tetragonal HfInSe [P4/nmm, no. 129] | vdW-DF3-opt2 | cell volume per atom: 21.1 Å³ per atom
hexagonal GaZn5 [P-6m2, no. 187] | DFT (PBEsol) | cell volume per atom: 14.7 Å³ per atom
orthorhombic BeZn2Te3 [Imm2, no. 44] | GAM | cell volume per atom: 28.6 Å³ per atom
monoclinic Ag6Zn [C2/m, no. 12] | HSE06 hybrid DFT | cell volume per atom: 17.3 Å³ per atom
stannite Ag2ZnSnTe4 | PET-OMat-S (machine-learned potential) | cell volume per atom: 33.2 Å³ per atom
MnFeNiGa [F-43m] | r2SCAN meta-GGA | cell volume per atom: 11.7 Å³ per atom
trigonal Hf2VS3Se3 [P3m1, no. 156] | rVV10 | cell volume per atom: 22.6 Å³ per atom
Zn3V2O8 [P-1] | HISS | cell volume per atom: 12.4 Å³ per atom
Ruddlesden-Popper Ba2SnO4, +0.8% (001) biaxial strain | optB88-vdW | cell volume per atom: 17.4 Å³ per atom; vs experiment: unstrained Ba2SnO4 (I4/mmm): volume 16.17 Å³/atom (diffraction)
orthorhombic W2TaSi6 [Fmmm, no. 69] | PET-OMAD-S (machine-learned potential) | cell volume per atom: 13.7 Å³ per atom
TiGeN2O [Cc] | MACE-MPA-0 (machine-learned potential) | cell volume per atom: 15.9 Å³ per atom
rhombohedral LaNiPtGa [R3m, no. 160] | r2SCAN meta-GGA | cell volume per atom: 19.7 Å³ per atom
trigonal Ni2Ga2Sn [P-3m1, no. 164] | DFT (PBEsol) | cell volume per atom: 15.1 Å³ per atom
monoclinic IrIn2 [C2/m, no. 12] | MACE-MPA-0 (machine-learned potential) | cell volume per atom: 20.8 Å³ per atom
ZrTiMoLi [F-43m] | r²SCAN+D3(BJ)-ATM | cell volume per atom: 16.8 Å³ per atom
tetragonal SrRu2SiAs [I4mm, no. 107] | MS1 | cell volume per atom: 18.7 Å³ per atom
cubic MnRh2Ga [Fm-3m, no. 225] | r2SCAN meta-GGA | cell volume per atom: 13.6 Å³ per atom
4H hexagonal Ag, -2% (0001) biaxial strain | DFT (PBEsol) | cell volume per atom: 16.3 Å³ per atom; vs experiment: unstrained Ag (P63/mmc): volume 18.04 Å³/atom (diffraction)
tetragonal LaLu2Cu [P4mm, no. 99] | r2SCAN meta-GGA | cell volume per atom: 26.7 Å³ per atom
trigonal Ga3AsSb2 [P3m1, no. 156], P = 4 GPa | HSE06 hybrid DFT | cell volume per atom: 25.4 Å³ per atom
tetragonal KGaGeSe4 [I-4, no. 82] | PBEsol+D3(BJ) | cell volume per atom: 27.7 Å³ per atom
orthorhombic SrCd2O3 [Immm, no. 71] | MACE-MPA-0+D3(BJ) (machine-learned potential) | cell volume per atom: 15.0 Å³ per atom
hexagonal Li3Ru [P63/mmc, no. 194] | DFT-LDA (remark: doubtful) | cell volume per atom: 12.7 Å³ per atom
trigonal CsRbZn2Sb2 [P-3m1, no. 164] | PBEsol+D3(BJ) | cell volume per atom: 32.0 Å³ per atom